DFT results

| Crystal | Space group | Case | Theory | Remark | Magnetic moment per atom [μB/atom] | observed |
|---|---|---|---|---|---|---|
| Hf₂S₃Se₃V | P3m1, trigonal | - | rVV10 | - | 0.1 | - |
| Co₇In | Fm3̄m, cubic | - | r²SCAN+rVV10 | - | 1.5 | - |
| Ni₄Pt | I4/m, tetragonal | -4.5% [110] uniaxial strain | HSE06 | - | 0.8 | - |
| CFeMgNi₂ | P4/mmm, tetragonal | -1.5% [100] uniaxial strain | PBEsol+SOC | - | 0.0 | - |
| GaGe₂Mn₂Zn | Cmcm, orthorhombic | - | HSE06 | - | 1.3 | - |
| La₆MnN₂Zn | I4/mmm, tetragonal | (110) in-plane biaxial strain of +2.4% | vdW-DF2 | - | 0.4 | - |
| O₆PbRuTe | P312, trigonal | at 5 GPa | vdW-DF2 | - | 0.2 | - |
| CuAu-I-type MnNi | - | - | PBEsol | doubtful: it relaxed to a cell whose proportions differ from the given one's by over 8% | 0.0 | - |
| Mn2FeGa | F-43m | -3% biaxial strain in the (001) plane, other dimensions held | r²SCAN | - | 1.8 | unstrained Mn2FeGa (tetragonal Heusler (D0_22-type), I4/mmm): saturation moment per atom 0.1775 μB (5 K, magnetometry) |
| RuCo3 | R-3m | - | HSE06 | - | 1.8 | - |
| FeAl | Imma | at 6 GPa | PBEsol | - | 0.0 | - |
| D022 VPt3 | I4/mmm | +1% biaxial strain in the (100) plane | LDA | - | 0.1 | unstrained VPt3 (I4/mmm): saturation moment per atom 0.025 μB (4.2 K, high-field magnetization to 150 kOe) |
| theta-manganese mononitride | I4/mmm, tetragonal | uniaxial ε_[110] = +3%, ε⊥ = 0 | PBEsol | - | 0.0 | - |
| MnCd3Se4 | P-42m | - | HISS | - | 0.0 | - |
| CrF₆GeIn | P3, trigonal | -1.5% [112̄0] uniaxial strain | TASK | - | 0.3 | - |
| MnC2 | P6/mmm | on the lattice of MnB2 | r²SCAN | - | 0.0 | - |
| ZrCoPtZn | F-43m | - | PBEsol+SOC | - | 0.2 | - |
| BaIr | R3̄m, rhombohedral | at 2 GPa | r²SCAN+D3(BJ) | doubtful | 0.4 | - |
| TmAgSe2 | P-421m | - | HISS | - | 0.5 | - |
| CoMo₄Nb | Cmmm, orthorhombic | - | r²SCAN | - | 0.4 | - |
| AsCa₂Mn₄N₂P | Amm2, orthorhombic | - | r²SCAN | not the ground state | 1.1 | - |
| CaCoLaRh | Amm2, orthorhombic | - | optB88-vdW | - | 0.2 | - |
| AgMnSe2 | I-42d | - | LDA | not the ground state | 0.0 | - |
| NaCeS2 | R-3m | - | PBEsol+SOC | - | 0.2 | - |
| HgMnPd | P4/nmm | - | PBEsol+SOC | not the ground state | 1.0 | - |
| WFe2Ni | P4/mmm | at 2.5 GPa | LDA (VWN) | - | 0.4 | - |
| ScMnAsO | P4/nmm | - | r²SCAN | - | 0.9 | - |
| Sr2OsRuFe2Si4 | C222 | - | r²SCAN+rVV10 | not the ground state | 0.4 | - |
| Fe₅Hf | Cmmm, orthorhombic | - | HSEsol | - | 2.1 | - |
| VGeO4 | I-4 | - | HISS | - | 0.2 | - |
| Cl₄Fr₂I₂Mn | I4/mmm, tetragonal | (001) in-plane biaxial strain of +0.5% | r²SCAN | - | 0.3 | - |
| AgCoInPd | Pmmm, orthorhombic | sheared by +4.5% between the [001] and [010] axes | v2-sregTM | - | 0.4 | - |